First-principles data

crystal & space group & system & functional & remark & result & observed \\
\hline
TaLaBa2Se6 & #148 & - & DFT-PBEsol & doubtful & orientationally averaged electronic relative permittivity ε_r,∞ 11.29; isotropically averaged refractive index n(λ → ∞) 3.360 & - \\
Mn2YGe2 & #139 & - & DFT (LDA) & - & net spin moment 0.7 μ_B/atom & - \\
Ga2CuAgTe3S & #8 & (001) biaxial strain, ε = +3% & r²SCAN+SOC & - & ΔE vs. the undeformed cell 8.783 meV per atom; average in-plane stress (σ_xx + σ_yy)/2 (tensile > 0) 1.718 GPa & - \\
In2CdPt9 & #164 & - & DFT-PBEsol & - & frequency of the lowest Γ-point optical mode (negative values denote imaginary frequencies) 64.00 1/cm & - \\
NiIr2La2 & #71 & (001) biaxial strain, ε = +1.5% & DFT-HSE06 & - & cell volume per atom 21 Å^3/atom & - \\
Au3AgLi4Te4 & #12 & - & DFT-PBEsol & without LO-TO splitting & highest-frequency Γ mode without LO–TO splitting 301 1/cm & - \\
NbTaK2O6 & #44 & - & DFT (LDA) & - & theoretical energy gap 1.9 eV & KTa0.5Nb0.5O3 (alloy): band gap = 3.6 eV \\
Sn3PbSeS3 & #38 & - & DFT-r2SCAN & - & highest zone-center phonon frequency of the computed cell 225.6 1/cm & - \\
CrNb4 & #166 & - & DFT-r2SCAN & - & cell volume per atom 17 Å^3/atom & - \\
TiS & #187 & - & GFN1-xTB (tight binding) & - & cell volume per atom 16 Å^3/atom & TiS (R-3m): volume = 14.86 Å³/atom (diffraction) \\
Al2Zr6P & #189 & - & PET-MAD-S 1.6 (machine-learned potential) & - & cell volume per atom 21 Å^3/atom & - \\
IrNbW2 & #131 & - & WC & - & D(E) averaged from about 0.2 eV below to about 0.2 eV above E_F 1.139 states/eV per atom & - \\
AlP & #136 & under uniaxial strain of -3% in the [001] direction & DFT-r2SCAN & without LO-TO splitting & highest-frequency Γ mode without LO–TO splitting 479 1/cm & - \\
LaPd2Al & R-3m & - & rSCAN & - & cell volume per atom 21 Å^3/atom & - \\
CoTa2 & #140 & (001) biaxial strain, ε = -2% & DFT-r2SCAN & - & frequency of the lowest Γ-point optical mode (negative values denote imaginary frequencies) 106.8 1/cm & - \\
InAl4SbP4 & Cm & - & DFT-r2SCAN & - & cell volume per atom 23 Å^3/atom & - \\
Ca4MgO5 & #87 & - & SevenNet-l3i5 (machine-learned potential) & - & formation energy per atom -2.8 eV/atom & - \\
ordered Hf0.5Ti0.5Te3 & #6 & - & r²SCAN+rVV10 & - & formation energy per atom -0.7 eV/atom & - \\
Al2Ga3InSb6 & #25 & - & DFT-r2SCAN & - & hole effective mass m_h* harmonically averaged over directions 0.109 m_e & - \\
Zr3C2P & #194 & - & N12 & - & formation energy per atom -1.1 eV/atom & - \\
Au3In2P5 & #160 & - & HISS & - & cell volume per atom 23 Å^3/atom & - \\
fcc Ca & Fm-3m & +1.5% uniaxial strain along [111] & DFT-HSE06 & - & D(E) averaged from about 0.2 eV below to about 0.2 eV above E_F 0.955 states/eV per atom; average Fermi velocity 5.625 10⁵ m/s & - \\
CuZnSi & #216 & - & DFT-PBEsol & - & D(E) averaged from about 0.2 eV below to about 0.2 eV above E_F 0.297 states/eV per atom; average Fermi velocity 10.66 10⁵ m/s; G_H 33.80 GPa; E_VRH 91.72 GPa; single-crystal elastic constant C11 137.7 GPa; single-crystal elastic constant C12 91.41 GPa & - \\
InZnNbHf & #99 & - & PET-OMAD-S (machine-learned potential) & without LO-TO splitting & highest-frequency Γ mode without LO–TO splitting 227 1/cm & - \\
Ta6O & #12 & (001) biaxial strain, ε = -1.2% & DFT-PBEsol & - & theoretical energy gap 0.0 eV & - \\
WPt5 & P-62m & - & SevenNet-0 (machine-learned potential) & - & formation energy per atom -0.2 eV/atom & - \\
Pt2Nb & #71 & - & CHGNet 0.3.0 (machine-learned potential) & doubtful: it relaxed to a cell whose proportions differ from the given one's by over 8% & frequency of the lowest Γ-point optical mode (negative values denote imaginary frequencies) 21.94 1/cm & - \\
NiBaO2 & #63 & applied [001]–[010] shear of +1.2% & DFT-HSE06 & - & frequency of the lowest Γ-point optical mode (negative values denote imaginary frequencies) -25.34 1/cm & - \\
AlW2 & #140 & - & DFT-PBEsol & - & D(E) averaged from about 0.2 eV below to about 0.2 eV above E_F 0.610 states/eV per atom; G_H 111.9 GPa; E_VRH 291.2 GPa; single-crystal elastic constant C11 362.6 GPa; single-crystal elastic constant C12 220.3 GPa; single-crystal elastic constant C13 155.2 GPa & - \\
TlRbSe & #160 & - & DFT-r2SCAN & without LO-TO splitting & highest-frequency Γ mode without LO–TO splitting 130 1/cm & - \\
TaSi2C3 & #44 & - & DFT (LDA) & - & D(E) averaged from about 0.2 eV below to about 0.2 eV above E_F 0.354 states/eV per atom & - \\
CuBS2 & #122 & - & AM05 & - & theoretical minimum direct band gap 1.628 eV & optical gap = 3.61 eV (at an unstated temperature, by diffuse reflectance, on a powder) \\